First-principles data

With r2SCAN+rVV10, we obtain for ordered Mg0.75Zn0.25O (space group Cm) a computed minimum direct energy gap of 3.17 eV.

With HSE06 hybrid DFT, we obtain for Cu2CdSnTe2S2 (space group Fmm2) a computed minimum direct energy gap of 0.63 eV, a computed E_gap with SO coupling of 0.56 eV, a density of 5.46 g/cc and an energy above the convex hull of competing phases of 47 meV/atom.

In experiments on Ga2Li2GeS6 (Fdd2), the band gap is 3.72 eV (orthorhombic, 80 K). Calculations on Ga2Li2GeS6 (space group Fdd2) with r2SCAN meta-GGA yield a computed minimum direct energy gap of 3.12 eV.

With r2SCAN meta-GGA, we obtain for ZnSrOTe (space group P6_3mc) a computed minimum direct energy gap of 2.48 eV.

Calculations on Sb4S5 (space group P2_1) with HSE06 hybrid DFT yield a computed minimum direct energy gap of 2.16 eV.

With HSE06 hybrid DFT, we obtain for GaCdCuS3 (space group Cc) a computed minimum direct energy gap of 1.75 eV.

With HSE06 hybrid DFT, we obtain for NdLaLiSbO6 (space group P-1) (remark: 4f levels left out) a computed minimum direct energy gap of 6.22 eV.

With HSE06 hybrid DFT, we obtain for Ga4CdSb4S (space group R3m) a computed minimum direct energy gap of 0.71 eV.

With HSE06 hybrid DFT, we obtain for SnHgCuAgS4 (space group I-4) a computed minimum direct energy gap of 0.76 eV.

With HSE06 hybrid DFT, we obtain for ScInN2 (space group Pna21) a computed minimum direct energy gap of 3.38 eV, a density of 5.25 g/cc and an energy above the convex hull of competing phases of 183 meV/atom.

With HSE06 hybrid DFT, we obtain for hafnium carbodiimide (Hf(CN2)2) (space group Pbcn) a computed minimum direct energy gap of 3.79 eV, a density of 3.72 g/cc and an energy above the convex hull of competing phases of 42 meV/atom.

With HSE06 hybrid DFT, we obtain for InBi2O4F (space group C2/m) a computed minimum direct energy gap of 3.51 eV, a density of 9.04 g/cc and an energy above the convex hull of competing phases of 67 meV/atom.

Calculations on Al2Ba4NaB8O18Br3 (space group P4_2nm) with r2SCAN0 yield a computed minimum direct energy gap of 6.00 eV, a density of 4.06 g/cc and an energy above the convex hull of competing phases of -15 meV/atom.

With HSE06 hybrid DFT, we obtain for La2C3N6 (space group C2/m) a computed minimum direct energy gap of 3.85 eV, a computed E_gap with SO coupling of 3.83 eV, a density of 4.01 g/cc and an energy above the convex hull of competing phases of -297 meV/atom.

Calculations on cristobalite-like boron phosphate with HSE06 hybrid DFT yield a computed minimum direct energy gap of 9.70 eV.

With HSE06 hybrid DFT, we obtain for AlCa2F7 (space group Pnma) a computed minimum direct energy gap of 9.60 eV.

Calculations on ordered CaHg0.5Cd0.5S2 (space group I-42m) with HSE06 hybrid DFT yield a computed minimum direct energy gap of 2.66 eV, a density of 3.82 g/cc and an energy above the convex hull of competing phases of 164 meV/atom.

With HSE06 hybrid DFT, we obtain for Na2ZrO6H6 (space group P-3) a computed minimum direct energy gap of 6.91 eV and a computed E_gap with SO coupling of 6.89 eV.

Measurements on SnAlCuSe4 (tetragonal) find a band gap of 1.9 eV. With r2SCANh, we obtain for SnAlCuSe4 (space group I-4) a computed minimum direct energy gap of 1.67 eV, a computed E_gap with SO coupling of 1.60 eV, a density of 4.95 g/cc and an energy above the convex hull of competing phases of 4 meV/atom.

Calculations on mercurous tungstate (Hg2WO4) (space group C2/c) with r2SCANh yield a computed minimum direct energy gap of 2.96 eV, a computed E_gap with SO coupling of 2.81 eV, a density of 9.44 g/cc and an energy above the convex hull of competing phases of -35 meV/atom.

Calculations on double perovskite EuSr2SbO6 with HSE06 hybrid DFT yield a computed minimum direct energy gap of 3.68 eV and a computed E_gap with SO coupling of 3.62 eV.

Calculations on Zn2SrO3 (space group Pmn2_1) with HSE06 hybrid DFT yield a computed minimum direct energy gap of 3.24 eV and a computed E_gap with SO coupling of 3.24 eV.

With HSE06+D3, we obtain for Ho2O2Se (space group P-3m1) (remark: 4f levels left out) a computed minimum direct energy gap of 3.35 eV.

Calculations on SnRhLiO4 (space group Imma) with HSE06 hybrid DFT yield a computed minimum direct energy gap of 3.43 eV, a computed E_gap with SO coupling of 3.42 eV, a density of 5.99 g/cc and an energy above the convex hull of competing phases of -26 meV/atom.

Calculations on In4CdP4S (space group R3m) with HSE06 hybrid DFT yield a computed minimum direct energy gap of 1.25 eV.

With HSE06 hybrid DFT, we obtain for GaScZnO4 (space group R3m) a computed minimum direct energy gap of 4.25 eV and a computed E_gap with SO coupling of 4.24 eV.

Measurements on ZnSc2Se4 (Fd-3m) find a band gap of 1.35 eV (powder, diffuse reflectance). With r2SCAN+rVV10, we obtain for ZnSc2Se4 (space group Fd-3m) a computed minimum direct energy gap of 0.48 eV.

Calculations on SmBa2SbO6 (space group Fm-3m) with HSE06 hybrid DFT (remark: 4f levels left out) yield a computed minimum direct energy gap of 5.71 eV.

With HSE06 hybrid DFT, we obtain for In6WO12 (space group R-3) a computed minimum direct energy gap of 3.78 eV, a computed E_gap with SO coupling of 3.71 eV, a density of 7.58 g/cc and an energy above the convex hull of competing phases of 30 meV/atom.

In the lab, BaPbO3 (perovskite, Pm-3m) shows a density of 8.3 g/cm³. With r2SCAN0, we obtain for orthorhombic perovskite barium plumbate a computed minimum direct energy gap of 1.22 eV, a density of 8.54 g/cc and an energy above the convex hull of competing phases of -33 meV/atom.

With HSE06 hybrid DFT, we obtain for alpha-Zn2BaAs2 a computed minimum direct energy gap of 0.82 eV, a density of 5.93 g/cc and an energy above the convex hull of competing phases of -106 meV/atom.

Calculations on Ca3Ga4O9 (space group Cmm2) with HSE06 hybrid DFT yield a computed minimum direct energy gap of 4.44 eV, a density of 4.20 g/cc and an energy above the convex hull of competing phases of -2 meV/atom.